DFT results

orthorhombic Sc₂PCl (Fmmm, orthorhombic), pressure: 3 GPa
functional: r²SCAN
cell volume per atom: 19.4 Å³ per atom

tetragonal PbSb₂Te₄ (I4̄m2, tetragonal), pressure: 3 GPa
functional: PET-MAD-S 1.6 (machine-learned potential)
cell volume per atom: 32.6 Å³ per atom

orthorhombic ZnHgMgTe₃ (Imm2, orthorhombic), uniaxial strain ∥ [010]: -1%
functional: PET-OMAD-S (machine-learned potential)
cell volume per atom: 31.8 Å³ per atom

orthorhombic NbW₂ZrC₄ (Pmm2, orthorhombic), pressure: 5 GPa
functional: r²SCAN
cell volume per atom: 11.2 Å³ per atom

CdHg3STe3 (Pmm2), +2.25% uniaxial strain along [100]
functional: r²SCAN
cell volume per atom: 33.1 Å³ per atom

CsCl-type AuLi, +2% biaxial strain parallel to (111)
functional: AM05
cell volume per atom: 14.9 Å³ per atom

trigonal Ga₂PAs (P3m1, trigonal)
functional: LDA
cell volume per atom: 21.2 Å³ per atom

hexagonal Al₃ScC₃ (P6₃/mmc, hexagonal), +2.25% biaxial strain parallel to (0001)
functional: PBEsol
cell volume per atom: 11.9 Å³ per atom
observed: unstrained Al3ScC3 (P63/mmc): volume 11.68 Å³/atom (diffraction)

trigonal Cu₆S₅Te (P3m1, trigonal)
functional: revPBE
cell volume per atom: 19.7 Å³ per atom

wurtzite BiGa (P6₃mc, hexagonal), pressure: 2 GPa
functional: PET-MAD-S 1.6 (machine-learned potential)
cell volume per atom: 30.7 Å³ per atom

tetragonal ZrHf₃O₈ (P4̄m2, tetragonal)
functional: r²SCAN
cell volume per atom: 11.0 Å³ per atom

cubic CrPrS₃ (Pm3̄m, cubic)
functional: PBEsol
cell volume per atom: 18.8 Å³ per atom